Calculated properties

## FePt (Pm-3m)
r2SCAN results
remark: not the ground state
volume per atom: 14 Å3/atom
experimental value: FePt (P4/mmm): volume 13.70 Å³/atom (diffraction)

## CaYSbS (P4/mmm)
SevenNet-0 (machine-learned potential) results
lowest optical phonon frequency at Γ (imaginary shown as negative): -72.38 cm^-1

## WMoO₆ (Pmm2)
HSE06@PBE results
calculated band gap: 1.8 eV

## BaSnS₃ (P6₃/mmc)
PET-OMat-S (machine-learned potential) results
lowest optical phonon frequency at Γ (imaginary shown as negative): -62.68 cm^-1

## In2GaAlP4 (R3m), +2.4% uniaxial strain along [11-20]
PBE results
average transverse strain: -0.599 %

## Ca2NbSnO6 (P4/mmm), on the lattice of Sr2NbSnO6
PBEsol results
density of states N(E) averaged over approximately EF ± 0.2 eV: 0.323 states/eV per atom

## TiNbAl₆ (Cmmm), ε_[100] = -0.5%, uniaxial
PBE results
cell length a: 5.413 Å
cell length b: 8.652 Å
cell parameter along the c axis: 5.442 Å
volumetric mass density: 3.944 g/cc
average distance from each atom to its closest neighbor: 2.706 Å
shortest bond length from Nb to its first coordination sphere: 2.706 Å

## CaMn5Ir2 (Amm2)
PBE results
density of states N(E) averaged over approximately EF ± 0.2 eV: 1.039 states/eV per atom
DOS spin polarization near EF: -3.12 %
maximum atom-resolved spin moment: 3.557 Bohr magnetons

## NiPd (P-6m2)
PBEsol results
net magnetization: 0.5 μB per atom

## In₂GaAlO₆ (R3), +2% biaxial strain parallel to (112̄0)
HSE06@PBE results
calculated band gap: 3.5 eV

## GaP
PBE results
VRH Poisson's ratio: 0.223
Vickers hardness HV from an empirical formula: 7.785 GPa
speed of sound (longitudinal, polycrystalline): 6.029 km/s
transverse elastic wave velocity in the polycrystal: 3.602 km/s
Debye temperature ΘD from the average sound velocity: 429.9 K
experimental value: Poisson's ratio 0.307 (zincblende), Knoop hardness 950 kgf/mm², or 9.32 GPa (zinc-blende), longitudinal speed of sound 6.32 km/s (298 K), transverse speed of sound 3.75 km/s, Debye temperature 436 K (calorimetric, low-temperature limit)

## NbMoN₂ (P3̄m1), ε_[0001] = -4.5%, uniaxial
r2SCAN results
volume per atom: 10 Å3/atom

## TiNbO4 (Cmmm)
PBEsol results
density of states N(E) averaged over approximately EF ± 0.2 eV: 0.594 states/eV per atom

## SnGeSi₄ (Imm2), -1.5% biaxial strain parallel to (001)
PET-OMat-S (machine-learned potential) results
lowest optical phonon frequency at Γ (imaginary shown as negative): 75.36 cm^-1

## MgZnO₂ (P3m1)
PBEsol results
lowest optical phonon frequency at Γ (imaginary shown as negative): 131.1 cm^-1

## Hf2VN3 (P2/m), -1.2% biaxial strain in the (001) plane
PBEsol results
density of states N(E) averaged over approximately EF ± 0.4 eV: 0.435 states/eV per atom
DOS spin polarization near EF: 15.83 %
maximum atom-resolved spin moment: 1.083 Bohr magnetons
energy relative to the unstrained structure: 4.377 meV atom⁻¹
average in-plane stress (σxx + σyy)/2 (tensile > 0): -5.601 GPa